wurtzite ZnS (P63mc), +4.5% shear strain between [1-100] and [0001] / HISS / minimum optical phonon frequency ω_min at the Γ point (imaginary modes negative): 75.85 cm-1
2H-barium nickelate (P6_3/mmc) / r²SCAN / cell length a: 5.649 Å / lattice constant c: 4.779 Å / crystallographic density D_x: 6.135 g/cc / mean nearest-neighbour (NN) spacing: 2.060 Å / shortest Ba–X distance (X in the first shell): 2.831 Å / longest Ba–X distance (X = first-shell neighbor): 3.007 Å; vs measured: a = 5.629, c = 4.811 Å (hexagonal)
Hf4Ga3Si5 (Cm) / r²SCAN / Hf-site bond distance averaged over the first neighbor shell: 2.877 Å
TaHfMo4 (P-3m1) / PBEsol / V/N: 16 Å^3/atom
chalcostibite CuSbS2 (Pnma), +1.2% uniaxial strain along [100] / PET-OMat-S (machine-learned potential) / minimum optical phonon frequency ω_min at the Γ point (imaginary modes negative): 37.07 cm-1
Mg2AuGaS4 (I-42m) / r²SCAN (remark: without LO-TO splitting) / highest Γ-point phonon frequency: 359 cm-1
Nb3HfCN3 (P4mm) / MACE-MPA-0 (machine-learned potential) / formation enthalpy: -1.1 eV per atom
Cs2Cd2F4BrCl (I4mm), cell parameters taken from Rb2Cd2F4BrCl / r²SCAN+D4 / theoretical electronic band gap: 3.7 eV
IrIn2 (Fm-3m) / rMGGAC / theoretical electronic band gap: 0.0 eV
Rb4ZnSb2 (R-3m) / r²SCAN / V/N: 48 Å^3/atom
ordered Sr1.5Ca0.5Cu (P4/mmm) / PBEsol / D(E) averaged from about 0.2 eV below to about 0.2 eV above E_F: 0.945 states/eV per atom / Voigt–Reuss–Hill shear modulus: 14.41 GPa / aggregate Young's modulus Y (VRH): 36.01 GPa / elastic stiffness constant C11: 50.81 GPa / elastic stiffness constant C12: 8.86 GPa / elastic stiffness constant C13: 13.38 GPa
CuInPd (P2_1/m) / HSE06 (remark: doubtful: it includes the strain energy of another functional's geometry) / formation enthalpy: -0.4 eV per atom
GaAl3SeTe5 (Pm), on the lattice of GaSb3SeTe5 / HSE06 / theoretical electronic band gap: 0.8 eV
SrFI (P4/nmm) / r²SCAN (remark: doubtful: two programs disagree under PBEsol) / lattice constant c: 9.206 Å; vs measured: c = 8.833 Å
Ag2Al (C2/m) / HSE06 (remark: without LO-TO splitting) / highest Γ-point phonon frequency: 233 cm-1
Zn2Ga2O5 (R3m) / PBEsol (remark: doubtful) / direction-averaged optical dielectric constant: 4.599 / orientationally averaged refractive index in the long-wavelength limit: 2.145